Simulation summary

At the HSE06@PBE level, CsHgF3 in Pm-3m, #221 (in the CsCdF3 lattice) shows a theoretical electronic band gap of 2.57 eV.

According to GFN1-xTB (tight binding), diamond (C) (biaxially strained by +1% in the (001) plane) has a theoretical electronic band gap of 5.66 eV. Measurements on unstrained C (diamond, Fd-3m) find a band gap of 5.48 eV (0 K).

According to GW (G0W0 from PBE), antifluorite Na2Te has a theoretical electronic band gap of 3.52 eV.

According to PBEsol, LiGaO2 in I41/amd, #141 has a theoretical electronic band gap of 3.36 eV. In experiments on LiGaO2 (Pna21), the band gap is 5.6 eV (powder, optical band gap).

At the AM05 level, Fe in Fm-3m, #225 (remark: doubtful) shows a theoretical electronic band gap of 0.00 eV. As measured, Fe (Im-3m) has a band gap of 0 eV (a metal, no gap).

At the PBEsol level, rock-salt CaSe (+2% axial strain in the [001] direction) shows a theoretical electronic band gap of 1.90 eV. As measured, unstrained CaSe (NaCl type, Fm-3m) has a band gap of 3.85 eV (single crystal, 2 K, indirect, X conduction band to Gamma valence band).

At the PBEsol level, HfZr2C2N in P3m1 shows a theoretical electronic band gap of 0.00 eV.

At the PBE+D3(BJ) level, AlN (+2% axial strain in the [11-20] direction) shows a theoretical electronic band gap of 4.04 eV. As measured, unstrained AlN (wurtzite, P63mc) has a band gap of 6.0 eV (300 K).

According to PBE, rutile GeO2 in P42/mnm (+4.5% biaxial strain in the (100) plane) has a theoretical electronic band gap of 1.03 eV. In the lab, unstrained GeO2 (rutile, P42/mnm) shows a band gap of 4.6 eV.

At the GW (G0W0 from PBE) level, wurtzite ZnS in P63mc (at 7.5 GPa) shows a theoretical electronic band gap of 3.82 eV. In the lab, ZnS (2H, P63mc) at ambient pressure shows a band gap of 3.91 eV (2 K, gap at Gamma).

According to mBJ, ZnSiN2 in R-3m, #166 (biaxially strained by +0.8% in the (0001) plane) has a theoretical electronic band gap of 3.55 eV.

According to GLLB-SC, wurtzite GaN in P63mc has a theoretical electronic band gap of 3.22 eV. Measurements on GaN (P63mc) find a band gap of 3.36 eV (300 K, direct).

At the HSEsol level, half-Heusler ZrCoBi shows a theoretical electronic band gap of 1.38 eV.

At the PBEsol level, La2O2Te in I4/mmm, #139 (biaxially strained by +3% in the (001) plane) shows a theoretical electronic band gap of 1.97 eV.

At the GW (G0W0 from PBE) level, hexagonal La2O3 in P-3m1 (at 10 GPa) shows a theoretical electronic band gap of 5.23 eV. As measured, La2O3 (P-3m1) at ambient pressure has a band gap of 6.0 eV (approximate).

At the HSE06 level, zinc-blende AlP in F-43m (at 4 GPa) shows a theoretical electronic band gap of 2.28 eV. In the lab, AlP (zincblende, F-43m) at ambient pressure shows a band gap of 2.45 eV (298 K, indirect).

At the HSE06@PBE level, Al3P2N in Imm2 shows a theoretical electronic band gap of 1.07 eV.

At the GW (G0W0 from PBE) level, Ga2AlN3 in P-3m1, #164 (in the Sc2AlN3 lattice) shows a theoretical electronic band gap of 1.60 eV. In the lab, Ga2AlN3 (alloy, P63mc) shows a band gap of 4.09 eV (film, photoluminescence peak).

At the PBE0@PBE level, ordered Cs0.25Na0.75F in Pm-3m, #221 shows a theoretical electronic band gap of 6.25 eV.

According to SCAN, ThCr2Si2-type BaRh2As2 has a theoretical electronic band gap of 0.00 eV.

According to PBEsol, Cu3ScGa2O6 in C2/m has a theoretical electronic band gap of 1.46 eV.

At the PBE level, 2H-SiC (+2.25% [0001]/[11-20] shear strain) shows a theoretical electronic band gap of 2.26 eV. Experimentally, unstrained SiC (2H, P63mc) has a band gap of 3.2 eV.

At the B3LYP level, CuAu-ordered GaP0.5As0.5 shows a theoretical electronic band gap of 2.30 eV. As measured, GaP0.5As0.5 (alloy, F-43m) has a band gap of 2.0 eV (300 K).

According to PBE, Sr2ZnN2 in I4/mmm, #139 has a theoretical electronic band gap of 0.74 eV.